{"compound": "MgTaAu2", "space_group": "I4/mmm", "method": "HISS", "calculated electronic band gap [eV]": 0.00}
{"compound": "rhombohedral chlorine", "space_group": "R-3m", "method": "HSE06+D3", "remark": "doubtful: two programs disagree under rVV10", "calculated electronic band gap [eV]": 3.64}
{"compound": "NaCl-type barium oxide", "system": "shear strain of +3% between the [001] and [110] directions", "method": "DD-PBE0", "remark": "doubtful: differences from other cells or methods may come from unequal k-meshes, smearings or other settings", "calculated electronic band gap [eV]": 3.93, "lab value": "unstrained BaO (Fm-3m): band gap 4.2 eV (single crystal)"}
{"compound": "monoclinic Ga2 Se1 Te2", "space_group": "Cc", "method": "evGW0@r²SCAN", "calculated electronic band gap [eV]": 2.32, "lab value": "Ga2 Se1 Te2 (defect zincblende with ordered vacancy planes, F-43m): band gap 1.22 eV (optical transmission and reflectance)"}
{"compound": "AgAuTlBiCl6", "space_group": "R3", "method": "HSE06 hybrid DFT", "calculated electronic band gap [eV]": 3.27}
{"compound": "Sc2InAlN4", "space_group": "P4mm", "system": "+1.5% biaxial strain in the (001) plane", "method": "HSE06 hybrid DFT", "calculated electronic band gap [eV]": 1.39}
{"compound": "AgK2Rb2F5", "space_group": "C2/m", "method": "LDA (VWN)", "calculated electronic band gap [eV]": 2.54}
{"compound": "Ba2Al3Ag", "space_group": "R-3m", "method": "rVV10", "calculated electronic band gap [eV]": 0.00}
{"compound": "Al2O3", "space_group": "Pnma", "method": "B3LYP+SOC", "calculated electronic band gap [eV]": 5.73, "lab value": "Al2O3 (α, R-3c): band gap 8.8 eV (direct)"}
{"compound": "magnesite (magnesium carbonate)", "system": "-1.5% uniaxial strain parallel to [1-100]", "method": "ωB97X", "calculated electronic band gap [eV]": 12.62}
{"compound": "K2NbSbO6", "space_group": "Fm-3m", "system": "on the lattice of K2NbBiO6", "method": "HSE06 hybrid DFT", "calculated electronic band gap [eV]": 3.04}
{"compound": "hexagonal Cu4 Pd1 Sr1", "space_group": "P-6m2", "method": "PBEsol+SOC", "calculated electronic band gap [eV]": 0.00}
{"compound": "tetragonal ordered K0.5Na1.5O", "space_group": "P-4m2", "method": "DSH", "calculated electronic band gap [eV]": 4.88}
{"compound": "monoclinic Ir1 Sn1 Te1", "space_group": "P2_1/c", "system": "biaxially strained by -4.5% in the (001) plane, cell otherwise fixed", "method": "HSE06 hybrid DFT", "calculated electronic band gap [eV]": 0.53}
{"compound": "cubic Ca1 Cd3", "space_group": "Pm-3m", "system": "using the CaIn3 cell parameters", "method": "HSEsol", "calculated electronic band gap [eV]": 0.00}
{"compound": "monoclinic K2 Na2 O4 Sn1", "space_group": "C2/m", "method": "HSE06 hybrid DFT", "calculated electronic band gap [eV]": 2.72}
{"compound": "stannite Cu2HgSiTe4", "space_group": "I-42m", "system": "under biaxial strain of +2% in the (110) plane", "method": "HSE06 hybrid DFT", "calculated electronic band gap [eV]": 0.62}
{"compound": "tetragonal Hf1 In1 Nb1 Zn1", "space_group": "P4mm", "method": "r2SCAN meta-GGA", "calculated electronic band gap [eV]": 0.00}
{"compound": "rhombohedral B2 S6 Sn1 Ti1", "space_group": "R-3", "system": "under biaxial strain of +1% in the (0001) plane", "method": "GGA-PBEsol", "calculated electronic band gap [eV]": 0.15}
{"compound": "hcp Al", "space_group": "P63/mmc", "system": "+1.6% uniaxial strain along [0001], other dimensions held", "method": "GW (G₀W₀@PBEsol)", "calculated electronic band gap [eV]": 0.00, "lab value": "unstrained Al (phase not stated): band gap 0 eV (a metal, no gap)"}
{"compound": "AlNbO4", "space_group": "Pnc2", "method": "GGA-PBEsol", "calculated electronic band gap [eV]": 3.13}
{"compound": "NiCu", "space_group": "Pmma", "method": "r²SCAN+rVV10", "calculated electronic band gap [eV]": 0.00}
{"compound": "tetragonal Al1 Ge1 Sr1 Zn2", "space_group": "I4mm", "method": "DFT-LDA", "calculated electronic band gap [eV]": 0.00}
{"compound": "Ga7P3As4", "space_group": "R3m", "method": "HSE06 hybrid DFT", "calculated electronic band gap [eV]": 1.72}